With GLLB-SC, we obtain for AlGa₃O₆ (#8) ((100) in-plane biaxial strain of +0.5%) a calculated energy band gap of 4.73 eV. As measured, Al0.5Ga1.5O3 (alloy, monoclinic beta, C2/m) has a band gap of 5.15 eV (film, XPS energy loss onset). Calculations on ZrHf₂CN₂ (#44) with PBE yield an a of 3.250 Å, a cell parameter along the b axis of 4.586 Å, a unit-cell parameter c of 9.769 Å, a calculated density of 11.14 g/cm^3 and an average nearest-neighbour interatomic distance of 2.273 Å. With rev-vdW-DF2, we obtain for MoNbN₂ (#51) a D(E) averaged from about 0.4 eV below to about 0.4 eV above EF of 0.439 states/eV per atom. Calculations on kyawthuite (BiSbO4) (C2/c) (+1% biaxial strain in the (001) plane) with PBEsol yield a frequency of the lowest Γ-point optical mode (negative values denote imaginary frequencies) of 50.98 cm^-1, an average high-frequency dielectric constant of 5.614 and an orientationally averaged refractive index in the long-wavelength limit of 2.369. Calculations on Sn5C3 (P-43m) with PBEsol (remark: doubtful) yield a D(E) averaged from about 0.2 eV below to about 0.2 eV above EF of 0.201 states/eV per atom. Calculations on Ga3Al2N5 (I-4m2) with PBE yield a calculated density of 4.892 g/cm^3, an average nearest-neighbour interatomic distance of 1.937 Å, an a of 3.178 Å, a unit-cell parameter c of 22.40 Å and a mean distance d_avg of the 4 nearest atoms from the N site of 1.944 Å. Calculations on InGa₂BAs₄ (#6) with LDA yield a calculated energy band gap of 0.00 eV. With PBEsol, we obtain for BiInCu₄ (#187) (constrained to the Co₄InBi lattice) a calculated energy band gap of 0.00 eV. Calculations on Fe₆CoMn (#166) with MEAM (force field) (remark: without LO-TO splitting) yield a top zone-centre optical mode of 286 cm^-1. Calculations on Ga₃LiNa₂S₃Se₃ (#157) (P31m-ordered, unlike-pair fraction 33%) with PBE+D3 (remark: doubtful: it includes the strain energy of another functional's geometry) yield a formation energy from the elements of -0.88 eV atom⁻¹. With WC, we obtain for SnGeSe2 (P4/nmm) (remark: doubtful: it includes the strain energy of another functional's geometry) a formation energy from the elements of -0.14 eV atom⁻¹. With PBEsol, we obtain for Ti₂ZrHfO₈ (#6) a V/N of 18.4 Å3/atom.